PBEsol run on Rh-Ni-Al compound Rh5NiAl6 (Cmmm) finished: atomic volume = 13 Å^3/atom
BLYP run on Lu3O4Br (P4/mmm) finished: formation energy per atom = -3.3 eV atom⁻¹
r²SCAN run on tetragonal YC2 (I4/mmm), -1% uniaxial strain along [110] finished: atomic volume = 14 Å^3/atom [experiment: unstrained YC2 (I4/mmm): volume = 13.95 Å³/atom (diffraction)]
r²SCAN run on Ti6Ga2P (titanium gallium phosphide) (P-62m) finished: N(E) within ~0.2 eV of E_F = 0.761 states/eV per atom
LDA run on COSe (R3m), +1.5% biaxial strain in the (10-10) plane (remark: without LO-TO splitting) finished: top zone-centre optical mode = 1985 cm^-1
HSE12 run on Nb-Mn compound Nb3Mn (P4/nmm) (remark: not the ground state; doubtful) finished: atomic volume = 18 Å^3/atom
HSE06 run on RhSnTe (rhodium tin telluride) (P21/c) finished: shortest Te–neighbor distance in the first coordination shell = 2.658 angstrom, maximum distance from Te to its first-shell neighbors = 2.921 angstrom
r2SCAN+rVV10 run on CuGeS3 (P21/m) finished: formation energy per atom = -0.3 eV atom⁻¹
vdW-DF2 run on Cu-Sn compound Cu7Sn (Fm-3m) finished: N(E) within ~0.2 eV of E_F = 0.283 states/eV per atom, Voigt–Reuss–Hill shear modulus = 28.26 GPa, Hill-averaged Young's modulus = 77.79 GPa, elastic modulus C11 = 121.1 GPa, elastic modulus C12 = 96.60 GPa, elastic modulus C44 = 48.93 GPa
r²SCAN run on Pd-Ag-Bi compound Pd9AgBi2 (P4/mmm) finished: N(E) within ~0.4 eV of E_F = 0.604 states/eV per atom
HSE06+D3(BJ) run on C18H12N6NiS4 (P-1), P = 3 GPa finished: theoretical min. direct gap = 2.050 eV
MACE-MPA-0 (machine-learned potential) run on AgCu2PO4 (I-42m) (remark: without LO-TO splitting) finished: top zone-centre optical mode = 888 cm^-1
LDA run on Zr-Ir-Co compound ZrIr2Co (P4/mmm), -3.6% (100) biaxial strain, out-of-plane dimension fixed (remark: doubtful: the average over energy may be far from the value at the Fermi level itself, and can even change the other way) finished: N(E) within ~0.2 eV of E_F = 0.839 states/eV per atom
r²SCAN run on Sc2PdAu (P4/mmm) (remark: doubtful: the k-mesh, or the interpolation on it, may be too coarse) finished: cell length a = 3.322 angstrom, c = 27.14 angstrom
PET-OMat-S (machine-learned potential) run on NaTlIn2Cl4 (sodium thallium indium chloride) (P2/m) (remark: without LO-TO splitting) finished: top zone-centre optical mode = 164 cm^-1
AM05 run on Hf-Co-Li compound Hf3Co2Li3 (P-62m) finished: theoretical E_g = 0.0 eV
PBEsol run on RbTlZn2As2 (rubidium thallium zinc arsenide) (P-3m1) finished: formation energy per atom = -0.2 eV atom⁻¹
GFN1-xTB (tight binding) run on Pb5SSe2Te2 (R3m) finished: ΔE relative to the R-3m ordered structure (29% unlike pairs) = -2.422 meV atom⁻¹
PET-OMAD-S (machine-learned potential) run on Ag6AsPSe8 (Pm) finished: formation energy per atom = 0.0 eV atom⁻¹
optPBE-vdW run on V-Mn-Ir compound V3MnIr4 (Cmmm) (remark: doubtful) finished: theoretical E_g = 0.0 eV
r²SCAN run on K2Ti4O9 (potassium tetratitanate) (C2/m) (remark: doubtful) finished: harmonic mean of the directional hole effective masses = 5.038 m0
r²SCAN run on W-Cr-Pd compound WCrPd6 (Pmm2) finished: net magnetization = 0.0 μB per atom
r2SCAN+D3(BJ) run on C18H8N4S2 (C2/m), P = 1 GPa finished: cell length a = 9.219 angstrom, b-axis lattice constant = 17.02 angstrom, c = 4.049 angstrom, calculated density = 1.800 g/cm^3, ⟨d_NN⟩ = 1.243 angstrom, avg. 1NN shell distance (S site) = 1.662 angstrom
PBEsol run on BiNiO3 (bismuth nickelate) (R3c), -1% [0001] uniaxial strain finished: E(ε) − E(0) = 0.522 meV atom⁻¹, longitudinal stress in uniaxial tension (+) or compression (−) = -1.041 GPa